First-principles data

crystal	symmetry	system	observed	theory	remark	maximum zone-center phonon frequency (no LO-TO splitting) [cm-1]
TiZrGe2As2	P4mm	-	-	PBEsol	without LO-TO splitting	269
c-boron monophosphide	-	-0.8% uniaxial strain along [001]	unstrained BP (zinc blende, F-43m): highest zone-centre phonon 794 cm⁻¹ (300 K, Raman scattering)	HSE06	without LO-TO splitting	847
Ru3Ga	I4/mmm	-	-	PBEsol	without LO-TO splitting	248
AlB3As4	R3m	at 5 GPa	-	r2SCAN	without LO-TO splitting	711
C11b Cr2Al	-	-	-	LDA	without LO-TO splitting	408
Sn4SiGe5	R3m	at 0.5 GPa	-	PBEsol	without LO-TO splitting	359
SnGe3	I-42d	-	-	PET-OMAD-S (machine-learned potential)	without LO-TO splitting	266
Rb2CaThTe4	P2/m	-	-	PBEsol	without LO-TO splitting	180
Al5Ni	P4/mmm	-	-	PBEsol	without LO-TO splitting	317
AlPt5P	P4/mmm	-	-	HSEsol	without LO-TO splitting	370
NiCu2Pt	P4/mmm	-	-	PET-OMat-S (machine-learned potential)	without LO-TO splitting	237
RbCdBiF6	P312	on the lattice of RbHgBiF6	-	PBEsol	without LO-TO splitting	410
CdHg3S4	P-43m	on the lattice of MgHg3S4	-	r2SCAN	without LO-TO splitting	290
Cd3HgZn2Te6	P3m1	at 1.5 GPa	-	PET-OMat-S (machine-learned potential)	without LO-TO splitting	184
GaBNSb	P3m1	-	-	PET-OMat-S (machine-learned potential)	without LO-TO splitting	770
FeRh3Al2	P4/mmm	+3% uniaxial strain along [100], other dimensions held	-	PBEsol	without LO-TO splitting	360